DFT results

C4Cu2KRb (P-4m2) by HSE06 => unit cell dimension a 4.931 angstrom, theoretical density 2.506 g/cm3, mean nearest-neighbour distance 1.898 angstrom, shortest Rb nearest-neighbour distance 3.340 angstrom, maximum distance from Rb to its first-shell neighbors 3.340 angstrom
Ca2Cr3O10Sr2 (I4/mmm) by PBE+U => unit cell dimension a 3.885 angstrom, c lattice constant 26.89 angstrom
UCo2Ge2 (I4/mmm) by PBEsol => unit cell dimension a 3.966 angstrom, c lattice constant 9.614 angstrom, theoretical density 11.01 g/cm3, mean nearest-neighbour distance 2.455 angstrom, shortest Ge nearest-neighbour distance 2.304 angstrom, maximum distance from Ge to its first-shell neighbors 2.462 angstrom [expt.: a = 4.01, c = 9.878 Å (LT, ThCr2Si2 type)]
InTe (Fm-3m), -2.4% uniaxial strain along [111] by r2SCAN => unit cell dimension a 6.218 angstrom, theoretical density 6.702 g/cm3, mean nearest-neighbour distance 3.109 angstrom, shortest In nearest-neighbour distance 3.109 angstrom, maximum distance from In to its first-shell neighbors 3.109 angstrom, average lateral strain 0.861 % [expt.: unstrained InTe (Fm-3m): a = 6.177 Å (298 K); unstrained InTe (I4/mcm): density = 6.29 g/cm³ (298 K)]
BaGe2PbRh (I4mm) by r2SCAN => unit cell dimension a 4.710 angstrom, c lattice constant 10.73 angstrom, theoretical density 8.268 g/cm3, mean nearest-neighbour distance 2.746 angstrom
epsilon-Cu3Sn (Pmmn), +2.4% uniaxial strain along [010] by r2SCAN => unit cell dimension a 4.252 angstrom, unit-cell parameter b 5.605 angstrom, c lattice constant 4.757 angstrom, theoretical density 9.062 g/cm3, mean nearest-neighbour distance 2.618 angstrom, shortest Cu nearest-neighbour distance 2.588 angstrom [expt.: Cu3Sn (Pmmn): a = 4.32, b = 5.49, c = 4.74 Å (diffraction, on the paper's own axes); unstrained Cu3Sn (orthorhombic Cu3Ti type, Pmmn): density = 8.9 g/cm³]
carbon dioxide (CO2) (Cmce), at 2 GPa by r2SCAN+rVV10 => unit cell dimension a 5.037 angstrom, unit-cell parameter b 4.565 angstrom, c lattice constant 6.259 angstrom, theoretical density 2.031 g/cm3, mean nearest-neighbour distance 1.159 angstrom, shortest C nearest-neighbour distance 1.159 angstrom [expt.: CO2 (solid, Pa-3) at ambient pressure: density = 1.568 g/cm³ (solid)]
Pt4S6SeTe (P3m1) by r2SCAN+rVV10 => unit cell dimension a 3.634 angstrom, c lattice constant 20.73 angstrom, theoretical density 8.263 g/cm3, mean nearest-neighbour distance 2.439 angstrom
ordered Ta3W0.5Mo0.5 (I4/mmm) by r2SCAN => unit cell dimension a 4.605 angstrom, c lattice constant 13.15 angstrom, theoretical density 16.26 g/cm3, mean nearest-neighbour distance 2.808 angstrom, shortest Mo nearest-neighbour distance 2.792 angstrom, maximum distance from Mo to its first-shell neighbors 2.792 angstrom
La2Cr2CSi2 (I4/mmm), at 6 GPa by r2SCAN => unit cell dimension a 3.961 angstrom, c lattice constant 15.22 angstrom, theoretical density 6.258 g/cm3, mean nearest-neighbour distance 2.278 angstrom, shortest La nearest-neighbour distance 2.541 angstrom, maximum distance from La to its first-shell neighbors 2.541 angstrom
O6Ru2Sr (P6_3/mcm) by r2SCAN => unit cell dimension a 5.247 angstrom, c lattice constant 10.37 angstrom, theoretical density 5.182 g/cm3, mean nearest-neighbour distance 1.999 angstrom
BaGe2PdRh (F222), I-4m2 order by r2SCAN (remark: doubtful: a label or description may not fit the structure that was computed) => unit cell dimension a 5.851 angstrom, unit-cell parameter b 6.226 angstrom, c lattice constant 12.07 angstrom